{"formula": "Al2 B2 N3 P1", "sg": "Pm", "xc": "PBEsol", "static dielectric constant": 13}
{"formula": "Mn2STe", "sg": "Pm", "xc": "PBEsol", "longest distance from Mn to its first shell of neighbours [Å]": 2.318}
{"formula": "Cd2 F1 N1", "sg": "R-3m", "xc": "r2SCAN", "density of states within about 0.2 eV of the Fermi level [states/eV per atom]": 0.123}
{"formula": "GeSi2N4", "sg": "Imma", "case": "+1.6% biaxial strain in the (001) plane", "xc": "SevenNet-l3i5 (machine-learned potential)", "energy relative to the unstrained cell [meV/atom]": 6.773, "mean in-plane stress, positive in tension [GPa]": 7.355}
{"formula": "FeSi-type ruthenium monosilicide", "case": "uniaxial strain ∥ [001]: +1.5%", "xc": "PBE0", "remark": "doubtful: the step to a band edge, which was taken from another method's bands, may not hold here", "computed smallest direct gap [eV]": 1.472, "experiment": "unstrained RuSi (P213): band gap 0.26 eV (electrical transport)"}
{"formula": "Ge2 O8 Si1 Sn1", "sg": "P2/m", "xc": "PBEsol", "bulk modulus [GPa]": 232}
{"formula": "YGaO3", "sg": "C2/m", "xc": "r2SCAN", "computed band gap [eV]": 4.1}
{"formula": "Hf1 Mo3 N6 W2", "sg": "P-3m1", "case": "+1.5% isotropic strain within the (11-20) plane", "xc": "PBEsol", "computed band gap [eV]": 0.0}